Simulation summary

1. Co3Ni24Ge5 (Pm-3m): r²SCAN average volume per atom 10.9 Å³/atom
2. Mg2CoO4 (Imma, #74): r²SCAN+U average volume per atom 10.1 Å³/atom
3. NaRh2NbO6 (R3, #146): r²SCAN average volume per atom 11.1 Å³/atom
4. LiMnPd2 (P-6m2, #187): r²SCAN average volume per atom 14.6 Å³/atom
5. InZr3N5 (P6_3/mmc, #194): r²SCAN average volume per atom 12.4 Å³/atom
6. Cu2Ge2Te3 (P1, #1): r²SCAN+rVV10 average volume per atom 25.9 Å³/atom
7. Mn3CuPo4 (P-42m): r²SCAN average volume per atom 30.5 Å³/atom
8. Cu2GaGe (P-3m1): r²SCAN average volume per atom 15.5 Å³/atom
9. NaMg4 (I-4): r²SCAN average volume per atom 25.6 Å³/atom
10. FeSi-type TcSi: r²SCAN average volume per atom 13.3 Å³/atom
11. SnSi6 (C2/m, #12): r²SCAN average volume per atom 22.2 Å³/atom
12. In2B3 (C2/m, #12): r²SCAN average volume per atom 15.8 Å³/atom
13. Cr8B (P-4m2, #115): r²SCAN average volume per atom 11.9 Å³/atom
14. NaSr6Ni3O12 (R32, #155): r²SCAN+U average volume per atom 13.0 Å³/atom
15. Fe3Al2Ge (P63/mmc): r²SCAN average volume per atom 13.1 Å³/atom
16. WTcO4 (I4_1md, #109): r²SCAN average volume per atom 11.0 Å³/atom
17. Ge (I-42d): r²SCAN average volume per atom 19.5 Å³/atom; vs experiment: Ge (Fd-3m): volume 22.64 Å³/atom (298 K, diffraction)
18. InTaF8 (C2, #5): r²SCAN+rVV10 average volume per atom 14.3 Å³/atom
19. CdZn4Te5 (R3m): HSE06+D3 average volume per atom 28.7 Å³/atom
20. CuMn2O3 (Cm): r²SCAN+U average volume per atom 12.2 Å³/atom
21. InNbWN4 (Pmma, #51): r²SCAN average volume per atom 12.4 Å³/atom
22. CuInAlTe4 (Pmma): r²SCAN+rVV10 average volume per atom 31.1 Å³/atom
23. Cu3NiO5 (C2/c, #15): r²SCAN+U average volume per atom 10.2 Å³/atom
24. Zr3Co (Cmcm, #63): GGA-PBEsol average volume per atom 19.0 Å³/atom; vs experiment: volume 19.83 Å³/atom (diffraction)